DFT results

[r²SCAN] TlKSeS in Ima2, +1.5% uniaxial strain along [010]: longest Tl bond length in the first coordination shell = 2.688 angstrom, mean ε_trans = -0.255 %
[mBEEF] MgZn4Se4Te in Imm2: calculated energy band gap = 1.88 eV
[MACE-MPA-0 (machine-learned potential)] TiSiO4 in I-4m2: bulk modulus B0 = 207 GPa
[r²SCAN] SnPAsO6 in P312, on the lattice of SnVAsO6 (remark: without LO-TO splitting): ω_max(Γ) = 843 cm^-1
[r2SCAN+D3(BJ)] Bi4Se3 in R-3m (remark: without LO-TO splitting): ω_max(Γ) = 170 cm^-1
[HSE06] AlGaCuTi in Pmmm: V/N = 14.5 Å³ per atom
[r²SCAN] KHgSb in P63/mmc: ΔHf = -0.47 eV per atom
[r²SCAN] IrMoSr in P4/nmm: ΔHf = -0.11 eV per atom
[r2SCAN+D3(BJ)] Ga2BaB2O7 in R32: conduction-band effective mass = 0.56 m0
[HSE06] ordered Ge0.375Si0.625 in R3m, +1.6% uniaxial strain along [0001], other dimensions held: calculated direct band gap = 1.522 eV, E_strained − E_unstrained = 3.159 meV/atom, stress along the uniaxial loading direction (positive for tension) = 2.968 GPa
[HSE12] Al4SrBaS4Se4 in C222, at 4 GPa (remark: without LO-TO splitting): ω_max(Γ) = 513 cm^-1
[SCAN] CaNbNO2 in I4cm (remark: doubtful): conduction-band effective mass = 0.60 m0
[RPA@r2SCAN] NbKTe2 in P-6m2: ΔHf = -0.78 eV per atom
[PBEsol] NaCsSeF6 in P312, -2% biaxial strain in the (0001) plane: lowest zone-centre optic mode frequency (negative when imaginary) = 47.08 cm^-1, orientationally averaged electronic relative permittivity εr,∞ = 2.165, zero-frequency electronic refractive index (directional average) = 1.471, Δn (ne − no) = 0.001
[PBEsol] Sc2Al2AsS3 in Imm2: polycrystalline P-wave velocity = 5.684 km/s, shear sound speed (polycrystalline) = 2.988 km/s, θD from elastic constants = 382.1 K
[r²SCAN] AlInScN3 in P3m1, at 8 GPa: V/N = 10.4 Å³ per atom
[SCAN+rVV10] SnCdPb2Se4 in R3m, -0.8% uniaxial strain along [0001]: calculated energy band gap = 0.44 eV
[rVV10] AsS5F in P1: ΔHf = -0.48 eV per atom
[HSE06] Cd5STe4 in I-4m2: calculated direct band gap = 1.446 eV
[LDA] BiPO4 in Cmcm: V/N = 12.9 Å³ per atom [experiment: BiPO4 (P21/m): volume 13.44 Å³/atom (diffraction)]
[PET-OMAD-S (machine-learned potential)] IrO2 in P42/mnm, -2.4% biaxial strain in the (110) plane: V/N = 10.2 Å³ per atom [experiment: unstrained IrO2 (P42/mnm): volume 10.68 Å³/atom (diffraction)]
[HSE06] HfPdCuSn2 in I-4m2 (remark: without LO-TO splitting): ω_max(Γ) = 235 cm^-1
[r²SCAN] TiNa2Tl2Te4 in C222 (remark: doubtful): conduction-band effective mass = 1.68 m0
[PBEsol] Al3ScO6 in P-6m2: θD from elastic constants = 637.9 K
[HSE06+D3(BJ)] Ge3Ga3Sb3SeS2 in P31m, +2% uniaxial strain along [11-20], other dimensions held (remark: without LO-TO splitting): ω_max(Γ) = 307 cm^-1
[r²SCAN] MgGeO3 ilmenite, +0.5% uniaxial strain along [0001]: mean ε_trans = -0.083 %
[HSE06] Lu4Pd3PtP4 in Fmm2: V/N = 18.1 Å³ per atom
[evGW@r2SCAN] BiKSSe in R3m: calculated energy band gap = 2.32 eV
[PBEsol] Ba2H2Br3Cl in Pm: V/N = 26.7 Å³ per atom
[HSE06] Al2Ni3Ca in P6/mmm: near-Fermi-level density of states (DOS, window half-width ≈ 0.4 eV) = 0.272 states/eV per atom
[PBEsol] SnNa2GeTe4 in Fmm2 (remark: doubtful: the gap is so narrow that the bands may be inverted): conduction-band effective mass = 0.24 m0
[PBEsol] Co3Si in P63/mmc, +3% biaxial strain in the (10-10) plane: near-Fermi-level density of states (DOS, window half-width ≈ 0.2 eV) = 1.257 states/eV per atom, E_strained − E_unstrained = 28.01 meV/atom, average in-plane stress (tensile positive) = 13.94 GPa